First-principles data

Nb3Mo3Ge2Si (P-62m) by HSE12s -> N(E) within ~0.2 eV of E_F 0.266 states/eV per atom
TaGeSi (C2/m) by HISS -> N(E) within ~0.2 eV of E_F 0.212 states/eV per atom
Au3Ag2 (C2/m), at 4 GPa by PBEsol -> N(E) within ~0.2 eV of E_F 0.262 states/eV per atom
CuAg4In3 (P-6m2), same cell size and shape as AuAg4In3 by PBEsol (remark: doubtful) -> N(E) within ~0.2 eV of E_F 0.379 states/eV per atom
Sr2Cu2InSi (P4mm), on the lattice of Sr2Ir2InSi by r²SCAN+SOC -> N(E) within ~0.2 eV of E_F 0.522 states/eV per atom
ScGe2 (Cmcm) by PBEsol+SOC -> N(E) within ~0.2 eV of E_F 0.413 states/eV per atom
Mo3S4Se2 (P3m1) by MS-PBEl -> N(E) within ~0.2 eV of E_F 0.417 states/eV per atom
CaIrRuSi2 (I-4m2), same cell size and shape as CaIrRuGe2 by revTPSS -> N(E) within ~0.2 eV of E_F 0.497 states/eV per atom
Sc2MoZn (P4/mmm) by r²SCAN+rVV10 -> N(E) within ~0.2 eV of E_F 1.172 states/eV per atom, Fermi-surface average of v_F 3.570 10⁵ m/s
YTiN (P4/nmm) by PBEsol -> N(E) within ~0.2 eV of E_F 0.854 states/eV per atom, Voigt–Reuss–Hill shear modulus 87.13 GPa, aggregate Young's modulus Y (VRH) 216.4 GPa, C11 227.5 GPa, C12 103.3 GPa, C13 85.00 GPa
ZnY2ScN (P4/mmm) by HSE06 -> N(E) within ~0.2 eV of E_F 0.470 states/eV per atom
HfTaC2 (Pmmn) by PBEsol -> N(E) within ~0.2 eV of E_F 0.269 states/eV per atom, Voigt–Reuss–Hill shear modulus 213.5 GPa, aggregate Young's modulus Y (VRH) 516.4 GPa, ν (Hill average) 0.209, longitudinal wave velocity of the polycrystalline aggregate 6.484 km/s, isotropic aggregate V_S 3.931 km/s [expt.: HfTaC2 (alloy, Fm-3m): Young's modulus = 549 GPa (95.7% dense)]